Calculated properties

Q: What does SevenNet-l3i5+D3(BJ) (machine-learned potential) give for AlAsO4 (P3121)?
A: The atomic volume is 13.7 Å3/atom.
Experimentally, AlAsO4 (P3121) has a volume of 13.63 Å³/atom (293 K, diffraction).

Task: estimate the PET-OMat-S (machine-learned potential) result for tetragonal Ti2Ta2VN5 (I4mm).
Answer: atomic volume 10.0 Å3/atom

Q: What does GGA-PBEsol give for Sc3InGaN5 (I4mm)?
A: The atomic volume is 11.2 Å3/atom.

Task: estimate the r²SCAN result for tetragonal ordered MgS0.5Se0.5 (P4/mmm) (+1.5% [110] uniaxial strain).
Answer: atomic volume 19.1 Å3/atom

Q: What does GGA-PBE give for tetragonal Ti4MnTl2 (I4/mcm)?
A: The atomic volume is 19.8 Å3/atom.

Q: What does r2SCAN+rVV10 give for tausonite (strontium titanate) (+0.8% [110] uniaxial strain)?
A: The atomic volume is 12.0 Å3/atom.
When unstrained SrTiO3 (Pm-3m) is measured, the volume is 11.85 Å³/atom (diffraction).

Task: estimate the GGA-PBEsol result for rhombohedral ordered LiTa0.5Nb0.5O3 (R-3) (-1% [1-100] uniaxial strain).
Answer: atomic volume 10.5 Å3/atom

Q: What does r2SCAN+rVV10 give for alpha-yttrium (-1.5% [11-20] uniaxial strain)?
A: The atomic volume is 32.9 Å3/atom.
Experiment gives unstrained Y (P63/mmc) a volume of 33.79 Å³/atom (diffraction).

Task: estimate the MACE-MPA-0 (machine-learned potential) result for monoclinic PtPd3GeSi3 (Pm).
Answer: atomic volume 15.2 Å3/atom

Task: estimate the PET-MAD-S 1.6 (machine-learned potential) result for trigonal CaCd3Zn2S6 (P3m1).
Answer: atomic volume 24.2 Å3/atom

Task: estimate the GFN1-xTB (tight binding) result for monoclinic ordered GaP0.25As0.5Sb0.25 (Pm) (-0.5% isotropic strain within the (100) plane).
Answer: atomic volume 24.6 Å3/atom

Q: What does MACE-MPA-0 (machine-learned potential) give for orthorhombic TaW (Cmmm)?
A: The atomic volume is 17.0 Å3/atom.

Task: estimate the GGA-PBE result for W2ReO9 (Cmmm) (-0.75% uniaxial strain along [100]).
Answer: atomic volume 13.9 Å3/atom

Task: estimate the DFT-LDA result for SnCl4 (P2/c).
Answer: atomic volume 24.7 Å3/atom

Task: estimate the DFT-LDA result for cubic ordered Sc0.5Al0.5N (Fd-3m).
Answer: atomic volume 9.5 Å3/atom

Task: estimate the GGA-PBEsol result for Sr2HfZrO6 (P4/mmm) (at 6 GPa).
Answer: atomic volume 13.5 Å3/atom

Task: estimate the GGA-PBEsol result for Ti3CrMo2N6 (P-6).
Answer: atomic volume 10.0 Å3/atom

Q: What does rVV10 give for 2H-tungsten ditelluride (+1.5% [1-100] uniaxial strain)?
A: The atomic volume is 26.9 Å3/atom.

Task: estimate the GGA-PBEsol result for orthorhombic Pb2TiSnO6 (Pmm2) (+2% isotropic strain within the (100) plane).
Answer: atomic volume 13.5 Å3/atom

Task: estimate the r²SCAN result for hexagonal ZrMoN2 (P-6m2) (+1% isotropic strain within the (10-10) plane).
Answer: atomic volume 11.1 Å3/atom

Q: What does RPBE give for trigonal IrPt2Ni2Si4 (P3m1)?
A: The atomic volume is 15.4 Å3/atom.

Q: What does SevenNet-l3i5 (machine-learned potential) give for C5Si (P3m1)?
A: The atomic volume is 7.0 Å3/atom.

Q: What does MACE-MPA-0 (machine-learned potential) give for In (Im-3m)?
A: The atomic volume is 27.5 Å3/atom.
Measurements on In (I4/mmm) find a volume of 25.49 Å³/atom (diffraction).

Task: estimate the rigid-ion Morse (force field) result for α-quartz GeO2 (P3221) (+2.4% biaxial strain in the (0001) plane) (remark: doubtful).
Answer: atomic volume 17.3 Å3/atom
As measured, unstrained GeO2 (P3221) has a volume of 13.53 Å³/atom (diffraction).

Task: estimate the DFT-LDA result for Bi2SeTe2 (C2/m).
Answer: atomic volume 30.4 Å3/atom

Task: estimate the PET-OMat-S (machine-learned potential) result for Zr3Al3C5 (P63/mmc) (at 4.5 GPa).
Answer: atomic volume 12.0 Å3/atom

Q: What does PET-OMAD-S (machine-learned potential) give for tetragonal ordered Ba0.5Sr0.5Si2 (I-4m2) (+0.75% isotropic strain within the (001) plane)?
A: The atomic volume is 23.7 Å3/atom.

Q: What does GGA-PBEsol give for zinc-blende ZnS (F-43m) (at 1.5 GPa)?
A: The atomic volume is 18.9 Å3/atom.
As measured, ZnS (F-43m) at ambient pressure has a volume of 19.78 Å³/atom (diffraction).

Task: estimate the r²SCAN result for tetragonal AgIn (P4/mmm).
Answer: atomic volume 20.4 Å3/atom

Q: What does SevenNet-0 (machine-learned potential) give for trigonal SrZn2P2 (P-3m1)?
A: The atomic volume is 20.9 Å3/atom.

Q: What does PET-MAD-S 1.6 (machine-learned potential) give for orthorhombic Ba2CaAs2 (Cmc2_1)?
A: The atomic volume is 36.1 Å3/atom.

Q: What does DFT-LDA give for trigonal ordered In0.5Ga0.5N (P3m1)?
A: The atomic volume is 13.2 Å3/atom.